Simulation summary

compound & symmetry & system & method & remark & result & observed \\
\hline
dhcp Co & - & (101̄0) facet, thickness t = 6.5 Å & PBE & - & vacuum work function 4.82 eV & Co (phase not stated): work function = 5 eV (clean surface in vacuum) \\
TaNO & C2/m, #12 & (100) facet, thickness t = 18.7 Å & PBE & - & ionisation energy 6.80 eV & - \\
spinel Zn2SnO4 & Fd-3m & neutral Zn vacancy, 28-atom cell & PBE & - & M_tot per cell 2 μ_B; maximum spin magnetic moment on a single atom 0.168 μ_B & - \\
ordered Hf₀.₅Ti₀.₅O₂ & P2/c, #13 & (001) facet, thickness t = 7.6 Å & PBE & - & theoretical smallest valence-to-conduction band gap at the same k-point 2.347 eV & - \\
tungsten molybdenum nitride (WMoN) & I4̄m2, #119 & (100) facet, thickness t = 8.5 Å & PBEsol & - & density of states within about 0.2 eV of the Fermi energy 0.548 states/eV per atom & - \\
Cd2P3I & C2/c & - & r2SCAN & - & volume 24.2 Å³ per atom & Cd2P3I (Cc): volume = 23.74 Å³/atom (diffraction) \\
Si & Ia-3 & - & r2SCAN & - & volume 18.3 Å³ per atom & volume = 18.26 Å³/atom (diffraction) \\
ordered Zr₀.₂₅Ti₀.₇₅O₂ & Cm, #8 & neutral Ti vacancy (V_Ti) (site 3 of 3), 36-atom supercell, elemental reference states & r2SCAN & doubtful: it includes the strain energy of another functional's geometry & defect formation enthalpy ΔHf 16.47 eV & - \\
BN & Fmm2, #42 & freestanding sheet, thickness of 5 layers & LDA & - & ionisation energy 5.98 eV & - \\
Cd2SSe & P3m1 & - & HSE06 & - & theoretical largest energy gap near the Fermi level 1.849 eV; theoretical HOMO-LUMO gap 1.849 eV & - \\
TiAl2 & I41/amd & - & PBE & - & length of lattice vector a 3.966 Å; cell parameter along the c axis 24.32 Å; density 3.536 g/cm^3; ⟨dNN⟩ 2.735 Å; minimum interatomic distance 2.729 Å & a = 3.976, c = 24.36 Å (HfGa2 type), density = 3.512 g/cm³ (X-ray density) \\
ordered Sb₂Se₁.₅Te₁.₅ & - & Bi dopant on a Te site (Bi_Te) (site 2 of 3) in a sheet, 8.33% Bi doping & HSE06 & doubtful & electron affinity 4.96 eV & - \\
Ga₂AlPSb₂ & P3m1, #156 & (112̄0) facet, thickness t = 8.4 Å & PBE & doubtful: it includes the strain energy of another functional's geometry & specific surface energy 0.45 J/m^2 & - \\
WC-type CrC & P-6m2 & (11-20) surface, 6.7 Å film & MACE-MPA-0 (machine-learned potential) & - & specific surface energy 2.88 J/m^2 & - \\
intermetallic Co₈IrAg₂Cu & Pm, #6 & - & SevenNet-l3i5 (machine-learned potential) & - & bulk modulus 176 GPa & - \\
H₄Pb₂CuO₄Br₂ & P4mm, #99 & - & SevenNet-0 (machine-learned potential) & - & formation energy from the elements -1.02 eV atom⁻¹ & - \\
tetragonal perovskite SrHfO₃ & - & Y dopant on a Sr site (Y_Sr), 1 in every 6 substituted & PBEsol & - & length of lattice vector a 5.677 Å; cell parameter along the c axis 8.248 Å; mean dopant–neighbour distance over the 8 closest atoms 2.603 Å; per-atom volume change ΔV/V0 -1.078 % & - \\
cesium potassium rubidium sulfide (Cs₂KRbS₆) & Cm, #8 & - & HSE06@PBE & - & theoretical bandgap 2.47 eV & - \\
thortveitite-type Cd₂V₂O₇ & - & (110) facet, thickness t = 5.5 Å & r2SCAN & - & ionisation energy 7.62 eV & - \\
intermetallic TiRuNiAl & P4mm, #99 & (110) facet, thickness t = 4.3 Å & PBE & - & vacuum work function 4.51 eV & - \\
titanium platinum silicide (TiPtSi₂) & Pmn2₁, #31 & (100) facet, thickness t = 6.0 Å & RPBE & doubtful: it includes the strain energy of another functional's geometry & specific surface energy 0.97 J/m^2 & - \\
alpha-quartz SiO2 & P3121 & neutral Li interstitial, 27-atom cell, O-rich & MACE-MPA-0 (machine-learned potential) & - & defect formation enthalpy ΔHf -0.75 eV & - \\
ordered RbCl₀.₅I₀.₅ & P4/mmm, #123 & (110) facet, thickness t = 11.7 Å & revPBE+D3(BJ) & - & electron affinity 0.75 eV & - \\
yttrium scandium nitride (YSc₅N₆) & P2/m, #10 & neutral N vacancy (V_N) (site 4 of 4), 24 atoms/cell & PW91 & - & theoretical largest energy gap near the Fermi level 0.268 eV; theoretical HOMO-LUMO gap 0.000 eV & - \\